DFT results

At the PET-OMAD-S (machine-learned potential) level, TaNb3C4 in Pm-3m shows a speed of sound (shear waves, polycrystal) of 3.793 km/s and an elastic-constant Debye temperature T<sub>D</sub> of 566.2 K.
According to DFT (PBEsol), AgBC<sub>4</sub>N<sub>4</sub> in P-43m, cubic (remark: doubtful: two programs disagree under PBEsol) has a speed of sound (shear waves, polycrystal) of 1.463 km/s and an elastic-constant Debye temperature T<sub>D</sub> of 188.1 K.
At the DFT (PBEsol) level, Co5Al in P-62m shows a speed of sound (shear waves, polycrystal) of 3.204 km/s and an elastic-constant Debye temperature T<sub>D</sub> of 484.2 K.
According to DFT (PBEsol), CoRu<sub>7</sub> in P-6m2, hexagonal has a speed of sound (shear waves, polycrystal) of 4.015 km/s and an elastic-constant Debye temperature T<sub>D</sub> of 564.4 K.
According to DFT (r2SCAN), Y4ScAlO9 in P21/c has a speed of sound (shear waves, polycrystal) of 3.628 km/s and an elastic-constant Debye temperature T<sub>D</sub> of 498.8 K.
According to DFT (PBEsol), Bi2InO4F in C2/m has a speed of sound (shear waves, polycrystal) of 1.726 km/s and an elastic-constant Debye temperature T<sub>D</sub> of 241.2 K.
At the EAM (force field) level, Co<sub>16</sub>Cu<sub>3</sub>NiTi<sub>4</sub> in P-43m, cubic shows a speed of sound (shear waves, polycrystal) of 2.852 km/s and an elastic-constant Debye temperature T<sub>D</sub> of 409.0 K.
According to DFT (PBEsol), Fe<sub>5</sub>Sn in P-3m1, trigonal has a speed of sound (shear waves, polycrystal) of 2.768 km/s and an elastic-constant Debye temperature T<sub>D</sub> of 398.6 K.
At the DFT (PBEsol) level, Hf2PtPb in P4/mmm shows a speed of sound (shear waves, polycrystal) of 1.474 km/s and an elastic-constant Debye temperature T<sub>D</sub> of 184.2 K.
According to MACE-MPA-0 (machine-learned potential), Co<sub>6</sub>Rh<sub>2</sub>Ru in Immm, orthorhombic has a speed of sound (shear waves, polycrystal) of 3.288 km/s and an elastic-constant Debye temperature T<sub>D</sub> of 473.3 K.
According to PET-MAD-S 1.6 (machine-learned potential), Ca<sub>3</sub>Si<sub>2</sub>SnSr<sub>3</sub> in P-62c, hexagonal has a speed of sound (shear waves, polycrystal) of 2.678 km/s and an elastic-constant Debye temperature T<sub>D</sub> of 278.8 K.
According to DFT (PBEsol), Co<sub>4</sub>Cu<sub>2</sub>Ni in R-3m, rhombohedral has a speed of sound (shear waves, polycrystal) of 3.219 km/s and an elastic-constant Debye temperature T<sub>D</sub> of 487.1 K.
According to PET-MAD-S 1.6 (machine-learned potential), Sb<sub>3</sub>SeTe in P2/m, monoclinic (remark: doubtful: it relaxed to a cell whose proportions differ from the given one's by over 8%) has a speed of sound (shear waves, polycrystal) of 1.618 km/s and an elastic-constant Debye temperature T<sub>D</sub> of 173.8 K.
According to MACE-MPA-0 (machine-learned potential), Co<sub>3</sub>Mg<sub>3</sub>RhTi in I2<sub>1</sub>2<sub>1</sub>2<sub>1</sub>, orthorhombic has a speed of sound (shear waves, polycrystal) of 2.926 km/s and an elastic-constant Debye temperature T<sub>D</sub> of 403.9 K.
According to MACE-MPA-0 (machine-learned potential), Ni<sub>5</sub>PdSe<sub>4</sub>Te<sub>4</sub> in Imm2, orthorhombic has a speed of sound (shear waves, polycrystal) of 1.753 km/s and an elastic-constant Debye temperature T<sub>D</sub> of 215.5 K.
According to MACE-MPA-0 (machine-learned potential), CoGa<sub>3</sub>Zr<sub>8</sub> in P422, tetragonal has a speed of sound (shear waves, polycrystal) of 2.089 km/s and an elastic-constant Debye temperature T<sub>D</sub> of 258.1 K.
At the PET-OMat-S (machine-learned potential) level, Ba4Pd8As4BiSb3 in Amm2 shows a speed of sound (shear waves, polycrystal) of 2.003 km/s and an elastic-constant Debye temperature T<sub>D</sub> of 231.5 K.
According to PET-OMat-S (machine-learned potential), LuS<sub>6</sub>ScY<sub>2</sub> in C2/m, monoclinic has a speed of sound (shear waves, polycrystal) of 2.937 km/s and an elastic-constant Debye temperature T<sub>D</sub> of 349.6 K.
At the hybrid DFT (HSE06) level, Al<sub>2</sub>NPTi<sub>6</sub> in C2/m, monoclinic shows a speed of sound (shear waves, polycrystal) of 4.577 km/s and an elastic-constant Debye temperature T<sub>D</sub> of 612.4 K.
According to MACE-MPA-0 (machine-learned potential), S<sub>3</sub>SeZr<sub>5</sub> in Cm, monoclinic has a speed of sound (shear waves, polycrystal) of 2.479 km/s and an elastic-constant Debye temperature T<sub>D</sub> of 299.7 K.
At the DFT (r2SCAN) level, BGaIn<sub>2</sub>NP<sub>3</sub> in P1, triclinic shows a speed of sound (shear waves, polycrystal) of 3.473 km/s and an elastic-constant Debye temperature T<sub>D</sub> of 442.3 K.
According to DFT (PBEsol), As<sub>2</sub>LaPd<sub>2</sub>Sr in Imm2, orthorhombic has a speed of sound (shear waves, polycrystal) of 2.284 km/s and an elastic-constant Debye temperature T<sub>D</sub> of 270.5 K.
According to DFT (PBEsol), AsB<sub>5</sub>Bi<sub>2</sub>P<sub>2</sub> in P1, triclinic has a speed of sound (shear waves, polycrystal) of 3.979 km/s and an elastic-constant Debye temperature T<sub>D</sub> of 530.0 K.
At the MACE-MPA-0+D3(BJ) (machine-learned potential) level, Ca4Al3GaAs4O4 in Cm shows a speed of sound (shear waves, polycrystal) of 3.210 km/s and an elastic-constant Debye temperature T<sub>D</sub> of 404.1 K.
At the MACE-MPA-0 (machine-learned potential) level, CFe<sub>2</sub>Mn in P2<sub>1</sub>/c, monoclinic shows a speed of sound (shear waves, polycrystal) of 3.662 km/s and an elastic-constant Debye temperature T<sub>D</sub> of 578.2 K.
At the DFT (LDA) level, KRbLiHgF6 in F-43m shows a speed of sound (shear waves, polycrystal) of 2.223 km/s and an elastic-constant Debye temperature T<sub>D</sub> of 308.6 K.
According to PET-OMAD-S (machine-learned potential), Cd3Zn3S2Te2Se2 in Pm has a speed of sound (shear waves, polycrystal) of 1.898 km/s and an elastic-constant Debye temperature T<sub>D</sub> of 214.7 K.
Measurements on MgO3Ti (R-3) find a Debye temperature of 687 K (from elastic constants, from the density and sound velocities measured by Liebermann). Measurements on MgO3Ti (ilmenite structure, R-3) find a transverse speed of sound of 4.49 km/s (polycrystal). At the DFT (PBEsol) level, MgO<sub>3</sub>Ti in P-1, triclinic shows a speed of sound (shear waves, polycrystal) of 3.374 km/s and an elastic-constant Debye temperature T<sub>D</sub> of 463.4 K.
According to MACE-MPA-0 (machine-learned potential), YBiC3N6 in R3c has a speed of sound (shear waves, polycrystal) of 2.361 km/s and an elastic-constant Debye temperature T<sub>D</sub> of 309.6 K.
At the PET-OMat-S (machine-learned potential) level, SSbSeSnY<sub>4</sub> in P2/m, monoclinic shows a speed of sound (shear waves, polycrystal) of 2.497 km/s and an elastic-constant Debye temperature T<sub>D</sub> of 277.9 K.
At the DFT (PBEsol) level, Cd<sub>2</sub>Hg<sub>2</sub>SSe<sub>3</sub> in Amm2, orthorhombic shows a speed of sound (shear waves, polycrystal) of 1.486 km/s and an elastic-constant Debye temperature T<sub>D</sub> of 165.1 K.
According to DFT (PBEsol), HgTe<sub>3</sub>Zn<sub>2</sub> in Cc, monoclinic has a speed of sound (shear waves, polycrystal) of 1.751 km/s and an elastic-constant Debye temperature T<sub>D</sub> of 187.9 K.